Computed values

In3P2As (P3m1)
functional: GFN1-xTB (tight binding)
elastic tensor component C44: 17.86 GPa
isotropic Poisson ratio (VRH): 0.350
empirical Vickers hardness estimate: 3.145 GPa
polycrystalline P-wave velocity: 4.276 km s⁻¹
polycrystalline shear wave velocity: 2.056 km s⁻¹
Debye temperature from elastic wave velocities: 229.3 K

spinel Mg2VO4, FM ordering
functional: r²SCAN
cell volume per atom: 10.3 Å^3/atom

CrTaO4 (I41md), spins ferromagnetic
functional: PBE0
magnetization M: 0.50 μB per atom

HfZr2TiO8 (Cm), +1.5% biaxial strain in (010), no Poisson relaxation
functional: r²SCAN
elastic strain energy: 7.525 meV atom⁻¹
average in-plane normal stress (+ tensile, − compressive): 6.115 GPa

2H-SiC (P6_3mc)
functional: PET-OMat-S (machine-learned potential)
cell volume per atom: 10.5 Å^3/atom
measured: volume = 10.34 Å³/atom (diffraction)

Mg3CdO4 (Cm)
functional: PBEsol
cell length a: 10.73 Å
unit-cell parameter b: 3.580 Å
unit cell dimension c: 10.77 Å
density: 4.226 g cm⁻³
mean nearest-neighbour distance: 2.058 Å
conventional-cell β: 108.7 deg

ScGaN2 (R-3m)
functional: PBE
elastic tensor component C33: 404.3 GPa
elastic tensor component C44: 73.93 GPa
isotropic Poisson ratio (VRH): 0.304
polycrystalline P-wave velocity: 7.606 km s⁻¹
polycrystalline shear wave velocity: 4.034 km s⁻¹
Debye temperature from elastic wave velocities: 610.1 K

layered perovskite Sr2VO4
functional: r²SCAN
magnetization M: 0.14 μB per atom

Na3SbAs2Br2 (Fmm2)
functional: PBEsol
density: 4.048 g cm⁻³
mean nearest-neighbour distance: 2.789 Å
cell length a: 9.261 Å
unit-cell parameter b: 12.27 Å
unit cell dimension c: 7.227 Å
⟨dNN⟩ (Br site, 6-fold coordination): 2.992 Å

Ta2Ru2IrCo3 (C2/m), +1.5% biaxial strain in the (001) plane, other dimensions held
functional: PET-MAD-S 1.6 (machine-learned potential)
elastic strain energy: 11.00 meV atom⁻¹
average in-plane normal stress (+ tensile, − compressive): 8.466 GPa

Pt2Pd2GeSn (Pmmm)
functional: SevenNet-l3i5 (machine-learned potential)
shear modulus (VRH average): 23.95 GPa
polycrystalline Young's modulus (Hill): 67.37 GPa
isotropic Poisson ratio (VRH): 0.407
polycrystalline P-wave velocity: 3.572 km s⁻¹
polycrystalline shear wave velocity: 1.417 km s⁻¹
Debye temperature from elastic wave velocities: 180.9 K

Sb4SeTe5 (C2/m), -1.5% axial strain along [100] at fixed cross-section
functional: PET-OMAD-S (machine-learned potential)
elastic strain energy: 0.989 meV atom⁻¹
uniaxial stress (tension positive): -0.719 GPa